Calculated properties

We ran DFT (PBEsol) on a neutral Al-site vacancy (site 1 of 3) in CoPtNi<sub>3</sub>Al<sub>3</sub> (Pm, no. 6) (periodic cell with 24 atoms) and found that its density of states within about 0.4 eV of the Fermi level is 0.734 states/eV per atom. We ran SevenNet-0 (machine-learned potential) on Hf<sub>3</sub>Zr<sub>5</sub>In<sub>2</sub>Bi<sub>2</sub> (Imm2, no. 44) and found that its volume is 23.1 Å³ per atom. We ran DFT (PBEsol) on the (100) surface of MnFe2Ga (Immm) (8.8 Å film) and found that its work function is 3.99 eV. When Cd on the Mg site in MgY<sub>2</sub>N (P6<sub>3</sub>/mmc, no. 194) (1-in-8 replacement) is calculated with HSE06 hybrid DFT, the density of states within about 0.4 eV of the Fermi level is 0.716 states/eV per atom. We ran r2SCAN meta-GGA on Ti6Si2C (P-62m) and found that its density of states within about 0.4 eV of the Fermi level is 0.469 states/eV per atom and its energy of mixing from Ti2Si and Ti2C in the P-62m structure is -75.14 meV/atom. We ran DFT (PBEsol) on Zr<sub>3</sub>Pt<sub>2</sub>PdZn<sub>3</sub> (P31m, no. 157) and found that its density of states within about 0.4 eV of the Fermi level is 0.626 states/eV per atom. We ran HSE06 hybrid DFT on the InAl<sub>2</sub>NAs<sub>2</sub>(010) surface (Cm, no. 8) (7.5 Å thick) and found that its computed band gap is 1.82 eV. When TiSiO4 (P63mc) is calculated with DFT-LDA (remark: doubtful), the hole mass (harmonic mean over directions) is 1.743 m_e. We ran DFT (PBEsol) on the (001) surface of FeRh2Al8 (Immm) (10.7 Å film) (remark: not the ground state) and found that its surface energy is 1.81 J/m². When the ScCuOS(11-20) surface (R-3m, no. 166) (5.4 Å thick) is calculated with DFT (PBEsol), the computed smallest direct gap is 0.868 eV. When Mo on the Ta site (site 4 of 5) in Ta<sub>5</sub>NbC<sub>3</sub> (P3m1, no. 156) (1-in-20 replacement) is calculated with r2SCAN meta-GGA, the substitution energy is 0.94 eV. We ran DFT (PBEsol) on Lu on the Mo site in tetragonal molybdenum digermanide (1-in-9 replacement) and found that its lattice constant a is 3.324 Å, its lattice constant c is 8.287 Å, its mean distance from the doped site to its 10 nearest neighbours is 2.790 Å and its change in volume per atom is 2.862 %. When the PtAg<sub>3</sub>(311) surface (Pm-3m, no. 221) (3.6 Å thick) is calculated with r2SCAN meta-GGA, the surface energy is 1.32 J/m². When a neutral In vacancy in In4Sn5 (I4/mmm) (27-atom cell, In-rich) is calculated with r2SCAN meta-GGA, the defect formation energy is 0.21 eV. We ran r2SCAN meta-GGA on MgAu<sub>2</sub>AgAl<sub>2</sub> (P-3m1, no. 164) and found that its lattice constant a is 4.492 Å, its lattice constant c is 5.750 Å, its density is 9.587 g/cm³, its mean distance to the nearest neighbour is 2.698 Å and its shortest distance between two atoms is 2.610 Å. We ran MGGAC on NbTaGe<sub>2</sub>Sb<sub>2</sub> (P4mm, no. 99) and found that its density of states within about 0.4 eV of the Fermi level is 0.235 states/eV per atom. We ran HSE12 on a (10-11) slab of rubidium hafnium chloride (slab thickness ca. 12 Å, Miller indices {111} in the underlying cubic lattice, K substitution at the outermost Rb positions) (remark: doubtful: the cells may differ in a second way, such as a distortion that only some of them made, so their differences needn't come from the stated change) and found that its computed smallest direct gap is 6.127 eV. When Hf<sub>2</sub>SnSe<sub>5</sub>Te (Cm, no. 8) is calculated with rVV10, the density of states within about 0.2 eV of the Fermi level is 0.311 states/eV per atom, the shear modulus (Hill average) is 13.39 GPa, the Young's modulus (Hill average) is 35.04 GPa and the Poisson's ratio (Hill average) is 0.308. We ran HSE06 hybrid DFT on Cd on the In site (site 1 of 3) in In<sub>3</sub>GaP<sub>2</sub>Sb<sub>2</sub> (Pm, no. 6) (1-in-12 replacement) and found that its density of states within about 0.4 eV of the Fermi level is 0.115 states/eV per atom. When Ga$_4$Mn$_3$YO$_{12}$ (No. 204) is calculated with DFT (PBEsol) (remark: not the ground state), the mean electron mass is 1.46 electron masses. When the D024 ZrPt<sub>3</sub>(0001) surface (20.8 Å thick) is calculated with DFT (PBEsol), the computed band gap is 0.00 eV. When the CuO<sub>2</sub>Br(11-20) surface (R-3m, no. 166) (7.9 Å thick) is calculated with HISS, the density of states within about 0.2 eV of the Fermi level is 0.062 states/eV per atom, the spin polarisation near the Fermi level is 21.33 % and the largest spin moment on one atom is 1.025 μB. When RbTlAu<sub>2</sub>I<sub>4</sub> (I222, no. 23) is calculated with r2SCAN meta-GGA, the computed band gap is 2.76 eV. When a 2D sheet of PbAt<sub>2</sub> (P6<sub>3</sub>mc, no. 186) (1L) is calculated with DFT-LDA, the computed band gap is 1.95 eV. When Ti4CN2 (P1) is calculated with r2SCAN meta-GGA, the density of states within about 0.4 eV of the Fermi level is 0.353 states/eV per atom. We ran DFT-LDA on RuNiAl (Cmcm, no. 63) and found that its computed band gap is 0.00 eV. We ran r2SCAN meta-GGA on a neutral native In interstitial in La<sub>4</sub>InTe<sub>3</sub> (I4/mmm, no. 139) (periodic cell with 32 atoms) and found that its density of states within about 0.4 eV of the Fermi level is 0.492 states/eV per atom. When a neutral Mn-site vacancy in Cs<sub>2</sub>TlMnCl<sub>6</sub> (Fm-3m, no. 225) (periodic cell with 40 atoms) is calculated with r2SCAN meta-GGA, the mean outward shift of the defect site's first shell of neighbours is 0.427 Å and the largest shift of a host atom is 0.427 Å. Measurements on YPtSn (P-62m) find a = 7.433, c = 3.992 Å (Fe2P type). We ran r2SCAN meta-GGA on YPtSn (P-62m, no. 189) and found that its lattice constant a is 7.484 Å, its lattice constant c is 4.017 Å, its density is 10.30 g/cm³, its mean distance to the nearest neighbour is 2.876 Å and its shortest distance between two atoms is 2.789 Å. We ran MVS on the BaRh<sub>2</sub>GaAs(100) surface (I4mm, no. 107) (6.3 Å thick) and found that its density of states within about 0.2 eV of the Fermi level is 0.645 states/eV per atom. We ran r2SCAN meta-GGA on As on the S site in a sheet of tantalum disulfide (1-in-24 replacement) and found that its lattice constant a is 3.390 Å, its height between the outermost atoms is 3.309 Å, its mean distance from the doped site to its 3 nearest neighbours is 2.586 Å and its change in area per atom is 0.338 %. When K2AgSb (C2221) is measured, the volume is 33.97 Å³/atom (diffraction). We ran SOGGA on K2AgSb (Cmcm) and found that its volume is 32.9 Å³ per atom.